First-principles data

| formula | space group | case | measured | functional | remark | calculated electronic band gap [eV] |
|---|---|---|---|---|---|---|
| Zr3TaAl2C2 | P3m1 | - | - | DFT (r2SCAN) | - | 0.00 |
| antimony telluride (Sb2Te3) | R-3m, No. 166 | +1.5% uniaxial strain along [11-20] | unstrained Sb2Te3 (tetradymite, R-3m): band gap 0.3 eV (298 K) | r²SCAN+D3(BJ) | - | 0.00 |
| TiSn2S3Se3 | P3m1, No. 156 | - | - | optB88-vdW | - | 0.36 |
| Sb2Se | Cmce, No. 64 | at 6 GPa | - | DFT (r2SCAN) | - | 0.00 |
| SnHfSe2Te2 | - | two-dimensional crystal, on the lattice of HfTiSe2Te2 | - | HSEsol | - | 0.00 |
| Rb2MnF6 | Fm-3m | +1.6% biaxial strain in the (111) plane | - | DFT (LDA) | - | 2.18 |
| ordered GaSe0.25S0.75 | Pm, No. 6 | - | - | DFT-PBEsol | - | 1.68 |
| Te2SiO6 | P21/c | - | - | DFT-PBEsol | - | 3.51 |
| ordered Ge0.25Sn0.75O2 | P-4m2, No. 115 | - | - | TPSS | - | 1.19 |
| InPdK | F-43m, No. 216 | at 3 GPa | - | DFT (LDA) | - | 0.00 |
| Ge5Si | P3m1, No. 156 | +1.5% biaxial strain in the (11-20) plane | - | DFT-PBEsol | doubtful: so small a gap may close between the k-points | 0.02 |
| ordered Ta1.5Nb0.5O5 | Pmm2, No. 25 | - | - | DFT (r2SCAN) | - | 2.23 |
| HfTiO2S2 | Cmmm | at 16 GPa | - | HSE03 | - | 0.00 |
| SbBP2 | P3m1, No. 156 | at 1.5 GPa | - | DFT (LDA) | - | 0.00 |
| siderite (iron carbonate) | - | -1.5% uniaxial strain along [1-100] | - | DFT-PBEsol | - | 0.00 |
| MgMnSeTe | Pm | +2% uniaxial strain along [001] | - | DFT (LDA) | - | 0.00 |
| Ge5Si3 | P3m1 | - | - | WC | - | 0.17 |
| PbReS2Se2 | P3m1 | at 1.5 GPa | - | DFT (LDA) | - | 0.00 |
| Ta2O5 | Pmmn | +2.4% biaxial strain in the (001) plane, other dimensions held | unstrained Ta2O5 (phase not stated): band gap 4.0 eV (approximate) | DFT-PBEsol | - | 2.05 |
| RbK3SeTe4 | Imm2, No. 44 | -1% biaxial strain in the (001) plane | - | hybrid DFT (HSE06) | - | 1.16 |
| 1T-HfS2 | P-3m1 | - | band gap 1.96 eV | DFT (r2SCAN) | - | 1.17 |
| rubidium cadmium bromide (RbCdBr3) | P63mc, No. 186 | - | - | PBE0 | - | 4.49 |
| alpha-quartz SiO2 | P3221 | -1% biaxial strain in the (0001) plane | unstrained SiO2 (quartz, P3121): band gap 9.0 eV (approximate) | HSE06@PBE | - | 7.58 |
| MgCd3O4 | P3m1 | -0.5% uniaxial strain along [0001] | - | HSE06@PBE | - | 1.45 |
| ordered WSe0.5Te1.5 | P3m1, No. 156 | +2.4% uniaxial strain along [11-20], other dimensions held | - | AM05 | - | 0.56 |
| Ge4SSe3 | Pm | - | GeS0.25Se0.75 (alloy, Pnma): band gap 1.27 eV (nanostructure, diffuse reflectance) | GLLB-SC | - | 1.44 |
| greenockite (cadmium sulfide) | - | - | band gap 2.42 eV (bulk) | optB88-vdW | - | 0.99 |
| α-lead(II) oxide | P4/nmm, No. 129 | - | band gap 1.96 eV (α, direct) | HSE06@PBE | - | 2.01 |
| hafnium silicate (HfSiO4) | F-43m, No. 216 | - | HfSiO4 (amorphous): band gap 6.0 eV | GW (G₀W₀@PBE) | - | 7.08 |
| ordered Ge0.5Si0.5O2 | Cmmm, No. 65 | - | - | hybrid DFT (HSE06) | - | 5.12 |
| BiSbSeTe2 | - | two-dimensional crystal | - | hybrid DFT (HSE06) | - | 1.35 |
| NbLaBa2O6 | Fm-3m, No. 225 | - | - | GW (G₀W₀@PBE) | - | 4.35 |